Rb2KTlF4 in #10 was studied in DFT-r2SCAN, where its energy separation between the two highest valence bands equals 1.58 eV.
Within r2SCAN+rVV10, C6H16N6O6 in P21/c is found to have a V/N of 8.2 Å³/atom. Measurements on it find a volume of 8.92 Å³/atom (diffraction).
NiV2O6 in #38 was studied in r2SCAN+U, where its largest sphere-integrated spin magnetic moment equals 1.67 Bohr magnetons.
CoSc2SnO6 in #146 was studied in r2SCAN+U, where its Pugh's ratio B/G equals 2.50, its longitudinal speed of sound equals 7.28 km s⁻¹, its v_t equals 3.72 km s⁻¹, its average sound velocity equals 4.16 km s⁻¹, its T_Debye equals 548 K and its κ_ph,min equals 1.6 W/(m·K).
PbMgHgF6 in #163 was studied in DFT-r2SCAN, where its conduction-band density-of-states effective mass equals 0.89 m₀, its effective density of states at the conduction band edge at 300 K equals 2.1e+19 cm⁻³, its gap to the next-higher conduction band equals 0.33 eV, its hole mass equals 1.5 m₀, its valence-band density-of-states effective mass equals 2.3 m₀ and its VB effective density of states at 300 K equals 9e+19 cm⁻³.
Within DFT-r2SCAN, BaZn(SO4)2 in P-3 is found to have a conduction-band density-of-states effective mass of 0.53 m₀, an effective density of states at the conduction band edge at 300 K of 9.6e+18 cm⁻³, a gap to the next-higher conduction band of 1.78 eV, a hole mass of 3.2 m₀, a valence-band density-of-states effective mass of 6.0 m₀ and a VB effective density of states at 300 K of 3.7e+20 cm⁻³.
Mg6GaSn5 in #10 was studied in DFT-r2SCAN, where its real part of the dielectric constant at a wavelength of 633 nm equals -4.8 and its imaginary relative permittivity (2nk) at 633 nm equals 14.
Po2Se in P63mc was studied in r2SCAN+rVV10, where its ⟨q_Bader⟩(Po) equals 0.32 e and its ⟨q_Bader⟩(Se) equals -0.64 e.
UCuGa in #194 was studied in DFT-r2SCAN, where its ⟨V_Bader⟩(U) equals 20.5 Å3, its ⟨V_Bader⟩(Cu) equals 15.2 Å3 and its ⟨V_Bader⟩(Ga) equals 17.2 Å3.
Within DFT-r2SCAN, K2(O2)Cl in #139 is found to have an electron effective mass m* of 8.70 m₀.
KNaTl2Cl8 in #82 was studied in r2SCAN+rVV10, where its in-plane (ab) hole effective mass equals 4.0 m₀.
Sr2PaCl8 in #12 was studied in r2SCAN+rVV10, where its Pa magnetic moment equals 0.92 Bohr magnetons.